ZrHfCN (#8), -1.6% uniaxial strain along [100] by PET-OMAD-S (machine-learned potential) => mean atomic volume 11.9 Å3/atom
ordered Ge0.5Si0.5C (#115), -0.75% biaxial strain in the (001) plane by PBE+D3 => electron band mass 0.29 mₑ
Co8RhRu (#156), -2% uniaxial strain along [11-20] by DFT (PBE) => density of states N(E) averaged over approximately EF ± 0.2 eV 1.030 states/eV per atom, spin polarization around the Fermi energy -36.78 %, largest single-site spin moment (m_max) 1.732 μB, E(ε) − E(0) 4.885 meV per atom, uniaxial normal stress (compression negative) -6.639 GPa
FeSe (#194), -0.75% uniaxial strain along [1-100] by CHGNet 0.3.0 (machine-learned potential) => mean atomic volume 16.0 Å3/atom; vs experiment: unstrained FeSe (P63/mmc): volume = 17.06 Å³/atom (diffraction)
Ag5CuSn2 (Pmm2), +3% biaxial strain in the (001) plane, other dimensions held by DFT (PBE) => density of states N(E) averaged over approximately EF ± 0.2 eV 0.265 states/eV per atom
Ge4N4OS (#8), -1% uniaxial strain along [010] by SevenNet-0 (machine-learned potential) => E(ε) − E(0) 0.594 meV per atom, uniaxial normal stress (compression negative) -1.248 GPa
TiPbO3 (#160), -1% uniaxial strain along [0001] by DFT (PBE) => E(ε) − E(0) 0.673 meV per atom, uniaxial normal stress (compression negative) -1.620 GPa
ScMgSe2I (#119) by hybrid DFT (HSE06) => calculated electronic band gap 2.68 eV
VSi3C4 (#156) by DFT (r2SCAN) => mean atomic volume 10.7 Å3/atom
wurtzite MgTe, -1.5% biaxial strain in the (0001) plane by DFT (PBE) => out-of-plane strain ε⊥ for the (0001) orientation 1.247 %
PdCs2I2F4 (#12), -0.5% uniaxial strain along [010] by DFT (PBE) => E(ε) − E(0) 0.059 meV per atom, uniaxial normal stress (compression negative) -0.101 GPa
orthorhombic perovskite NbKO3, started as Pm by DFT (PBEsol) => formation energy from the elements -2.72 eV atom⁻¹; vs experiment: formation enthalpy = -1336 kJ/mol (orthorhombic perovskite, powder, 298 K, oxide melt solution calorimetry with thermochemical cycle)
Ni2Pt (#71), -3% uniaxial strain along [100] by PET-OMat-S (machine-learned potential) => E(ε) − E(0) 9.778 meV per atom, uniaxial normal stress (compression negative) -8.934 GPa
LiFePO4 (Pnma), +0.5% biaxial strain in the (001) plane by PET-OMat-S (machine-learned potential) => E(ε) − E(0) 0.305 meV per atom, mean biaxial stress (tension positive) 0.893 GPa
WSSe, 2D sheet by DFT (PBE) => calculated electronic band gap 1.67 eV
SnHfSr2N4 (#12) by DFT (PBEsol) (remark: doubtful) => hole effective mass mh* harmonically averaged over directions 0.437 mₑ